Calculated properties

| formula | space group | case | experiment | functional | result |
|---|---|---|---|---|---|
| hexagonal ThNi2Zn3 | P6/mmm | - | - | r²SCAN | formation energy from the elements -0.39 eV atom⁻¹ |
| tetragonal Fe4Pt5 | I4/mmm | (301) facet | - | r²SCAN | E_surf 1.76 J m-2 |
| orthorhombic VWAsP | Pmn2_1 | (011) facet | - | r²SCAN | ΔE_ads of undissociated H2O at the r²SCAN level -1.02 eV |
| As2TeSe2 | C2/m | (100) surface | - | r²SCAN | E_surf 0.07 J m-2 |
| monoclinic La4RhTe3 | P2/c | - | - | r2SCAN+rVV10 | volume 32.7 Å^3/atom |
| Ba2TiS4 | Pnma | - | volume = 27.27 Å³/atom (diffraction) | r²SCAN | volume 27.9 Å^3/atom |
| CdI2-type GeI2 | P-3m1 | - | - | r2SCAN+U+rVV10 | bulk modulus 18 GPa |
| o-MAX TiMo2AlC2 | - | - | - | r²SCAN | density 6.67 g/cm^3; energy relative to the most stable decomposition products 5 meV/atom; cohesive energy 6.31 eV atom⁻¹; DOS at the Fermi level 0.48 per eV per atom |
| orthorhombic NbW2Mo | Immm | - | - | r²SCAN | total magnetic moment per atom 0.00 μB per atom |
| α-LiAlO2 | R-3m | - | density = 3.4 g/cm³ (α, theoretical density) | HSE06+D3 | calculated E_g (direct) 9.03 eV; density 3.57 g/cm^3; energy relative to the most stable decomposition products -112 meV/atom |
| YAlGeO5 | Pbam | - | - | r²SCAN | formation energy from the elements -3.00 eV atom⁻¹ |
| monoclinic Ta3V7Si6 | Cm | (110) facet | - | r²SCAN | E_surf 2.45 J m-2 |
| beta-K2SO4-type Tl2SeO4 | - | - | - | r²SCAN | total magnetic moment per atom 0.00 μB per atom |
| orthorhombic Cs2Te2 | Pbam | gap: HSE06 | - | the Bethe-Salpeter equation (on r2SCAN's bands) | BSE-calculated electron–hole binding energy of the lowest-lying spin-singlet exciton 0.666 eV; energy offset ΔE of the lowest optically bright exciton from the lowest singlet state 653 meV; splitting between the lowest singlet and the first non-dark singlet 4 meV; total oscillator strength of the lowest bright exciton 1.95 per nm³; lowest bright exciton oscillator strength for optimally polarised light 5.9 per nm³; E(S_1) − E(T_1) 432.4 meV |
| monoclinic Ga4SnO8 | C2/m | neutral O vacancy (VO), O-rich growth conditions | - | HSE | E_f 4.28 eV |
| orthorhombic ordered ZnSn0.5Ge0.5N2 | Pmn2_1 | - | - | HSE | calculated E_g (direct) 1.98 eV; density 6.36 g/cm^3 |
| BaAg3Zn2 | P6/mmm | (21-31) surface | - | r2SCAN+rVV10 | E_surf 0.96 J m-2 |
| Cr3TeI7 | P3m1 | - | - | r2SCAN+rVV10 | bulk modulus 22 GPa |
| Bi2Ti4O11 | C2/c | Al on Ti's site | - | r2SCAN, against HSE06's band edges | defect donor level below the conduction band edge 2.76 eV; depth of the deepest CTL from the closest band edge 0.84 eV; acceptor transition level relative to the valence band maximum 0.84 eV |
| hexagonal KMo3Se3 | P6_3/m | - | - | r²SCAN | bulk modulus 35 GPa |
| BiScO4 | Cmmm | - | - | r2SCAN+rVV10 | electron effective mass 0.27 m_0 |
| Hf3Pd2PtGa3 | P-6 | - | - | r²SCAN | bulk modulus 164 GPa |
| Mn16Rh15AuSi16 | Cm | - | - | r²SCAN | bulk modulus 156 GPa |
| cubic RhAsSe | P2_13 | neutral Se vacancy (VSe) | - | r2SCANh | change in total supercell magnetisation on introducing a vacancy 0.00 μ_B |